When Cu2CdSiTe4 [Ama2] is calculated with TM, the hole effective mass m_h* harmonically averaged over directions is 0.198 m_0 and the median photon energy of the optical transitions is 3.257 eV. We ran GGA-PBEsol on Au2B2S2TeSe [C2] and found that its bulk modulus is 62 GPa. We ran HSE on ordered Ba0.5Sr0.5AuSF [P4mm] and found that its volume per atom is 20 Å³ per atom. We ran rev-vdW-DF2 on InSiTe3 [C2/m] (remark: doubtful) and found that its hole effective mass m_h* harmonically averaged over directions is 0.386 m_0. When Pt2Pd5 [C2/m] (-1% isotropic strain within the (001) plane) is calculated with GGA-PBEsol, the volume per atom is 15 Å³ per atom. When La4BiAs2Te [P-1] is calculated with TASK, the N(E) within ~0.4 eV of E_F is 0.293 states/eV per atom. We ran SCAN on GeSiC [I-4m2] (+3% isotropic strain within the (001) plane) (remark: doubtful: the gap is so narrow that the bands may be crossed or inverted) and found that its calculated electronic band gap is 0.0 eV. We ran MS-PBEl on Hf2Sn3S10 [C2/m] and found that its effective mass of electrons is 0.60 m_0. When CuHgF5 [C2/m] is calculated with SevenNet-0 (machine-learned potential), the volume per atom is 15 Å³ per atom. When Ca2Ir3As4 [P4mm] (ε_[001] = -1.5%, uniaxial) is calculated with r²SCAN, the calculated electronic band gap is 0.0 eV. We ran r²SCAN on Hf3IrAu2Al3 [P-62m] (8 GPa) and found that its volume per atom is 17 Å³ per atom. When Au2NiSn [P4/nmm] is calculated with vdW-DF-C09, the N(E) within ~0.2 eV of E_F is 0.569 states/eV per atom. We ran SevenNet-0 (machine-learned potential) on magnetite (Fe3O4) [Fd-3m] (+1.5% shear strain between [110] and [001]) and found that its E_strained − E_unstrained is 0.385 meV/atom and its shear stress is 0.750 GPa. We ran GGA-PBEsol on Co3B2 [P4/mbm] (6 GPa) and found that its N(E) within ~0.2 eV of E_F is 0.908 states/eV per atom, its degree of spin polarisation around E_F is -13.66 % and its max. atomic spin moment m_s is 0.262 μ_B. We ran r²SCAN on TiNi4Al5 [P4/mmm] (-2% biaxial strain in the (001) plane) and found that its a-axis length is 2.801 Å, its unit-cell parameter c is 15.76 Å, its mass density is 5.607 g/cm3, its average nearest-neighbour interatomic distance is 2.498 Å, its shortest Al nearest-neighbour distance is 2.463 Å and its longest Al bond length in the first coordination shell is 2.468 Å. When SrAu3Al2 [P6/mmm] is calculated with r²SCAN, the volume per atom is 20 Å³ per atom. We ran GW (G0W0@r2SCAN) on ordered ZrPtSn0.25Ge0.25Si0.5 [Pm] and found that its calculated minimum vertical band gap is 1.586 eV. We ran DFT-LDA on LiAgCrO4 [I-4] (ε_[001] = +1.2%, uniaxial) and found that its E_strained − E_unstrained is 0.118 meV/atom and its uniaxial stress σ (positive in tension) is 0.237 GPa. We ran r²SCAN on GeSi13 [Cm] (ε_[010] = +1.6%, uniaxial) and found that its effective mass of electrons is 0.27 m_0. When 3C-SiC [F-43m] (+2% biaxial strain in the (111) plane, other dimensions held) is calculated with GGA-PBEsol (remark: without LO-TO splitting), the highest-frequency Γ mode without LO–TO splitting is 771 cm-1. Experiment gives unstrained SiC (3C (zinc blende), F-43m) a highest zone-centre phonon of 797.5 cm⁻¹ (292 K, FTIR reflectance). When ordered Mg0.5Zn0.5S0.875Se0.125 [P3m1] is calculated with PET-OMat-S+D3(BJ) (machine-learned potential), the enthalpy of formation is -1.1 eV/atom. We ran HSE06@PBE on an isolated sheet of ordered In0.75Ga0.25Te (uniaxial strain of +0.75% parallel to the shortest primitive vector) and found that its calculated electronic band gap is 1.9 eV. When Ta2IrAl3 [P6_3/mmc] is calculated with optB88-vdW, the N(E) within ~0.4 eV of E_F is 0.527 states/eV per atom. When pre-perovskite PbTiO3 [I4/m] (10 GPa) is calculated with r²SCAN, the effective mass of electrons is 1.05 m_0. We ran r²SCAN on ordered In2.5Al0.5As0.5P3.5 [R3m] and found that its enthalpy of formation is -0.3 eV/atom. When VNi2Ga [P4/mmm] is calculated with HSE (remark: doubtful: it includes the strain energy of another functional's geometry), the enthalpy of formation is -0.2 eV/atom. When 4H hexagonal Ag (ε_[11-20] = -1%, uniaxial) is calculated with GFN1-xTB (tight binding), the volume per atom is 19 Å³ per atom. Experimentally, unstrained Ag (P63/mmc) has a volume of 18.04 Å³/atom (diffraction). We ran r2SCAN+D3(BJ) on C20H18F2N2O4 [P-1] (0.5 GPa) and found that its calculated minimum vertical band gap is 1.434 eV. We ran r2SCAN0 on FeBi2F8 [C2/m] (+1.5% biaxial strain in the (001) plane) and found that its max. atomic spin moment m_s is 3.634 μ_B. We ran r²SCAN on Ga7P2Bi2Sb3 [R3m] and found that its enthalpy of formation is -0.2 eV/atom. When Na2MnSnSe4 [I-4] (ε_[001] = +1.2%, uniaxial) is calculated with GGA-PBEsol, the max. atomic spin moment m_s is 4.105 μ_B, the E_strained − E_unstrained is 0.018 meV/atom and the uniaxial stress σ (positive in tension) is 0.043 GPa. When MnAu3Cd [P2_1/m] is calculated with HSE, the enthalpy of formation is -0.3 eV/atom.